Computed values

formula & space group & case & theory & mean atomic volume [Å³/atom] & measured \\
\hline
Ca1 O3 Ru1 & I4/mcm, #140 & - & GGA-PBE & 11.7 & Ca1 O3 Ru1 (Pnma): volume 11.29 Å³/atom (diffraction) \\
Hf1 Ni1 Si4 & P2/c, #13 & - & MACE-MPA-0 (machine-learned potential) & 15.1 & - \\
Ruddlesden-Popper Sr2ZrO4 & I4/mmm & - & GGA-PBEsol & 15.3 & - \\
In2Al4As4BiP & P3m1 & at 1.5 GPa & GGA-PBEsol & 24.7 & - \\
ordered InAs0.75Sb0.25 & Amm2, #38 & - & vdW-DF-C09 & 30.3 & - \\
Ge2 Pd1 W1 & P21, #4 & - & PET-OMat-S (machine-learned potential) & 15.8 & - \\
ordered Mg0.5Zn0.5Se & R3m, #160 & - & GGA-PBE & 25.3 & - \\
Pb1 Si1 & P63mc, #186 & at 2 GPa & PET-OMat-S (machine-learned potential) & 29.8 & - \\
Cl6 Cs2 Li1 Sc1 & R-3m, #166 & - & r²SCAN & 27.7 & volume 27.66 Å³/atom (diffraction) \\
Cu1 O1 & P42/mmc, #131 & - & GGA-PBEsol & 10.7 & Cu1 O1 (C2/c): volume 10.13 Å³/atom (diffraction) \\
K2 O6 W1 Zr1 & P4/mmm, #123 & at 9 GPa & GGA-PBE & 12.9 & - \\
Mo2 Pd1 Ru1 & P4/mmm, #123 & - & GGA-PBEsol & 15.0 & - \\
sperrylite (PtAs2) & - & - & GGA-PBEsol & 17.8 & volume 17.71 Å³/atom (diffraction) \\
ordered Sn0.25Ge0.75O2 & Immm, #71 & - & rigid-ion Morse (force field) & 10.0 & - \\
ZrAgZnC2 & I-4m2 & - & MACE-MPA-0 (machine-learned potential) & 19.2 & - \\
Al1 Cl4 Cu1 & P2/m, #10 & - & PBE+D3(BJ) & 20.8 & Al1 Cl4 Cu1 (Pna21): volume 25.06 Å³/atom (293 K, diffraction) \\
Ge4 Mn4 Na3 & I-43m, #217 & - & GGA-PBE & 19.8 & - \\
Be2 Co1 F1 O3 & R-3c, #167 & - & PBE+U & 12.4 & - \\
ordered CdI1.5Cl0.5 & R-3m, #166 & +1.6% equibiaxial strain in (0001) & PET-OMAD-S+D3(BJ) (machine-learned potential) & 31.3 & - \\
Au2 Zr1 & I4/mmm, #139 & - & GGA-PBEsol & 18.2 & - \\
Al3GaSb4 & P-43m & - & PET-OMat-S (machine-learned potential) & 30.2 & - \\
ordered In1.5Al0.5O3 & R3, #146 & - & r²SCAN & 11.6 & - \\
Co3 La2 & Cmce, #64 & +1% equibiaxial strain in (001) & GGA-PBEsol & 18.2 & unstrained Co3 La2 (Cmce): volume 19.59 Å³/atom (diffraction) \\
Ag3 Au3 Sn2 & Pmm2, #25 & at 5 GPa & revPBE & 19.6 & - \\